First-principles data

CV2 [P-3m1], +1.5% biaxial strain in the (0001) plane / PBEsol / volume per atom 10.8 Å³ per atom [measured: unstrained CV2 (Pbcn): volume = 10.99 Å³/atom (diffraction)]
bismuth telluride (Bi2Te) [Cmce], pressurized to 6 GPa / PET-OMat-S (machine-learned potential) / volume per atom 30.2 Å³ per atom
TiWTe8 [P422] / PBEsol / volume per atom 28.0 Å³ per atom
Hg6PAs [P-6m2] / PET-OMAD-S (machine-learned potential) / volume per atom 23.1 Å³ per atom
zirconium titanium silicide (ZrTiSi2) [P2_1/m], +2% biaxial strain parallel to (100) / PBEsol / volume per atom 16.4 Å³ per atom
strontium manganese platinum oxide (Sr2MnPtO6) [P4/mmm] / PET-OMat-S (machine-learned potential) / volume per atom 12.6 Å³ per atom
K2CoNiF6 [P4/mmm], -0.5% biaxial strain in the (001) plane / PBEsol (remark: doubtful: the run may have ended in a false, metastable or unconverged electronic or spin state) / volume per atom 12.8 Å³ per atom
rock-salt NaBr [Fm-3m], -0.75% biaxial strain in the (111) plane / PBE+SOC / volume per atom 27.2 Å³ per atom [measured: unstrained NaBr (Fm-3m): volume = 26.64 Å³/atom (diffraction)]
TiTaWSi6 [P2], +3% uniaxial strain along [001] / r2SCAN / volume per atom 14.2 Å³ per atom
CuGaSSe [P3m1], -0.75% axial strain in the [0001] direction / PBE / volume per atom 21.5 Å³ per atom
Be-Pt compound Be12Pt [I4/mmm] / PBE / volume per atom 8.4 Å³ per atom
ZnTiO3 (zinc metatitanate) [Imma] / LDA / volume per atom 9.8 Å³ per atom
niobium sulfide (Nb5S4) [I4/m] / GFN1-xTB (tight binding) / volume per atom 17.5 Å³ per atom
trigonal tellurium / PBE+D3 / volume per atom 33.0 Å³ per atom [measured: volume = 33.77 Å³/atom (diffraction)]
NbP (niobium phosphide) [I4_1md], -2% axial strain in the [110] direction / WC / volume per atom 15.6 Å³ per atom
RbVI2O8 [P-1] / PBE+U / volume per atom 17.6 Å³ per atom
WC-type tantalum nitride, -1.5% biaxial strain parallel to (0001) / PBE / volume per atom 10.7 Å³ per atom [measured: unstrained TaN (P-6m2): volume = 10.78 Å³/atom (diffraction)]
MgSnN2 (magnesium tin nitride) [R3m], pressurized to 3 GPa / PBE / volume per atom 14.1 Å³ per atom
EuCu2GeSe4 [P3_121] / PBE+U / volume per atom 24.7 Å³ per atom
Ti2NBr [P-6m2], +1% biaxial strain parallel to (0001) / PBE / volume per atom 14.0 Å³ per atom
Pd-Ag-Cu-Bi compound PdAgCuBi [P3m1] / PBEsol / volume per atom 18.3 Å³ per atom
cadmium zinc oxide (CdZn4O5) [R3m] / SevenNet-0 (machine-learned potential) / volume per atom 13.3 Å³ per atom
Hf-Zr-Ti-W compound HfZrTi2W8 [P3m1], +1.2% biaxial strain parallel to (0001) / PET-MAD-S 1.6 (machine-learned potential) / volume per atom 18.0 Å³ per atom
rhombohedral chromium tribromide / rev-vdW-DF2 / volume per atom 26.3 Å³ per atom [measured: volume = 25.74 Å³/atom (diffraction)]